Calculated properties

GGA-PBEsol predicts that Hf2ZrPd4Ge2Si2 in Immm has an elastic Debye temperature θD of 387.8 K. DFT-LDA predicts that TiSe2 in Pa-3 has an elastic Debye temperature θD of 302.4 K. Measurements on TiSe2 (hexagonal layered, charge density wave state, P-3m1) find a Debye temperature of 209 K (ceramic, calorimetric, low-temperature heat capacity fit). GGA-PBEsol predicts that PdSiS in Pca21 has an elastic Debye temperature θD of 452.4 K. GGA-PBEsol gives BaSrCd2 in R3m an elastic Debye temperature θD of 130.6 K.